Computed values

r²SCAN run on Y3O2F5 (Pnma, #62) finished: band gap pressure coefficient = 42.3 meV/GPa, theoretical change in band gap per unit volumetric strain = -4.59 eV, theoretical aV (lowest direct gap) = -4.59 eV, inverse volume compressibility = 108 GPa
r²SCAN run on indium orthoniobate (Cmcm, #63) finished: band gap pressure coefficient = 37.8 meV/GPa, theoretical change in band gap per unit volumetric strain = -2.62 eV, theoretical aV (lowest direct gap) = -4.48 eV, inverse volume compressibility = 69.3 GPa; vs observed: InNbO4 (wolframite, P2/c): bulk modulus 179 GPa
r²SCAN+rVV10 run on TlAlS2 (C2/c, #15) finished: band gap pressure coefficient = -77.3 meV/GPa, theoretical change in band gap per unit volumetric strain = 3.10 eV, theoretical aV (lowest direct gap) = 2.89 eV, inverse volume compressibility = 40.1 GPa
r²SCAN+rVV10 run on C14H11BrO2S (P21, #4) finished: band gap pressure coefficient = -73.5 meV/GPa, theoretical change in band gap per unit volumetric strain = 0.95 eV, theoretical aV (lowest direct gap) = 0.75 eV, inverse volume compressibility = 12.9 GPa
r²SCAN+rVV10 run on ordered CaAs0.5P0.5 (P3m1, #156) finished: band gap pressure coefficient = -5.7 meV/GPa, theoretical change in band gap per unit volumetric strain = 0.30 eV, theoretical aV (lowest direct gap) = -1.93 eV, inverse volume compressibility = 52.4 GPa
r²SCAN run on SnWO4 (P21/c) finished: band gap pressure coefficient = -33.6 meV/GPa, theoretical change in band gap per unit volumetric strain = 1.87 eV, theoretical aV (lowest direct gap) = 1.57 eV, inverse volume compressibility = 55.6 GPa; vs observed: SnWO4 (Pnna): bulk modulus 73.6 GPa (synchrotron powder XRD in a diamond-anvil cell)
r²SCAN run on Sn3SbF9 (Pbcm) finished: band gap pressure coefficient = -178 meV/GPa, theoretical change in band gap per unit volumetric strain = 2.87 eV, theoretical aV (lowest direct gap) = 2.87 eV, inverse volume compressibility = 16.1 GPa
r²SCAN+rVV10 run on C8H10Cl2O2Ru (P-1, #2) finished: band gap pressure coefficient = 11.1 meV/GPa, theoretical change in band gap per unit volumetric strain = -0.17 eV, theoretical aV (lowest direct gap) = -0.17 eV, inverse volume compressibility = 15.6 GPa